Computed values

Task: estimate the LDA result for L21 MnAu$_{2}$Al.
Answer: volume per atom 15.2 Å³/atom

Q: What does SevenNet-0 (machine-learned potential) give for MgMn5S3Se3 in P3m1?
A: The modulus of rigidity (Hill average) is 15.32 GPa, the Young's modulus (Voigt–Reuss–Hill average) is 41.83 GPa, the stiffness matrix element C11 is 70.79 GPa, the stiffness matrix element C12 is 41.62 GPa, the stiffness matrix element C13 is 39.88 GPa and the stiffness matrix element C33 is 81.95 GPa.

Q: What does r2SCAN give for a nanosheet of WS$_{2}$ (uniaxial strain of +1% parallel to the shortest primitive vector)?
A: The calculated band-gap energy is 1.79 eV.

Task: estimate the PBE result for monoclinic Al8GaInP10 in Cm (in the InGaAl8As10 lattice).
Answer: average nearest-neighbor distance 2.481 Å and mean distance between the phosphorus site and the 4 closest atoms 2.503 Å

Task: estimate the r2SCAN result for C in P4$_{3}$2$_{1}$2.
Answer: volume per atom 5.6 Å³/atom
As measured, C (Fd-3m) has a volume of 5.67 Å³/atom (303 K, diffraction).

Task: estimate the AM05 result for B6P in R-3m (at 6 GPa).
Answer: calculated direct band gap 2.429 eV

Task: estimate the PBE0 result for In$_{4}$P$_{3}$As in P3m1.
Answer: calculated band-gap energy 1.67 eV

Task: estimate the Stillinger-Weber (force field) result for Cd5HgZn2Se8 in P3m1 (+2% uniaxial strain along [0001]).
Answer: elastic strain energy 2.596 meV per atom and σ (uniaxial, tension positive) 1.606 GPa

Q: What does PET-OMAD-S+D3(BJ) (machine-learned potential) give for LaYO$_{3}$ in P3m1 (+3% uniaxial strain parallel to [11-20]) (remark: doubtful: it relaxed to a cell whose proportions differ from the given one's by over 8%)?
A: The elastic strain energy is -2.395 meV per atom and the σ (uniaxial, tension positive) is 2.196 GPa.

Q: What does r2SCAN give for SnGe$_{6}$Pb in Pm (under biaxial strain of +1% in the (100) plane) (remark: doubtful)?
A: The N(E) within ~0.2 eV of E$_{F}$ is 0.079 states/eV per atom.

Task: estimate the PBE result for In$_{4}$NP$_{2}$As in Amm2 (8 GPa).
Answer: N(E) within ~0.2 eV of E$_{F}$ 0.110 states/eV per atom

Task: estimate the PBE+D3(BJ) result for In2SeS in P-3m1.
Answer: formation energy per atom -0.53 eV atom⁻¹

Q: What does PBEsol give for MoCrSb$_{4}$ in P2/m (under biaxial strain of -1.5% in the (001) plane)?
A: The net magnetization is 0.00 μ_B/atom.

Task: estimate the HSE06 result for MnMoS$_{3}$ in P2$_{1}$/m (using the TiMoS$_{3}$ cell parameters).
Answer: calculated band-gap energy 0.00 eV

Task: estimate the r²SCANh result for VNiP$_{2}$S$_{6}$ in C2.
Answer: highest spin moment of any atom 2.371 Bohr magnetons

Q: What does PBE+D3(BJ) give for W3MoS2Se6 in P3m1 (-0.8% biaxial strain in the (0001) plane)?
A: The electron effective mass m* is 0.68 mₑ.

Q: What does PET-MAD-S 1.6+D3(BJ) (machine-learned potential) give for Y$_{4}$As$_{2}$S$_{3}$ in P-6m2?
A: The modulus of rigidity (Hill average) is 35.60 GPa, the Young's modulus (Voigt–Reuss–Hill average) is 91.44 GPa, the stiffness matrix element C11 is 125.1 GPa, the stiffness matrix element C12 is 60.78 GPa, the stiffness matrix element C13 is 31.26 GPa and the stiffness matrix element C33 is 139.2 GPa.

Q: What does LDA give for Sc$_{2}$YAlO$_{6}$ in R3?
A: The formation energy per atom is -3.80 eV atom⁻¹.

Q: What does PBE0@PBE give for Ge$_{2}$CN$_{4}$ in Aea2 (using the Si$_{2}$CN$_{4}$ cell parameters)?
A: The calculated band-gap energy is 5.70 eV.

Task: estimate the EAM (force field) result for gamma-TiCu in P4/nmm (+1.5% uniaxial strain along [110], other dimensions held).
Answer: elastic strain energy 1.903 meV per atom and σ (uniaxial, tension positive) 2.660 GPa

Q: What does PBE give for Al$_{3}$P$_{2}$As in P3m1?
A: The lowest optical-branch frequency at the BZ center (negative for an imaginary mode) is 80.43 1/cm.

Task: estimate the r2SCAN result for Ge$_{3}$C in P6$_{3}$mc.
Answer: calculated band-gap energy 0.00 eV

Task: estimate the LDA result for Hf$_{2}$ZrTiO$_{8}$ in P2 (remark: doubtful).
Answer: directionally averaged hole effective mass (harmonic mean) 2.856 mₑ

Task: estimate the PBE result for YGaSc$_{2}$In$_{2}$N$_{6}$ in C2 (2 GPa).
Answer: calculated direct band gap 1.696 eV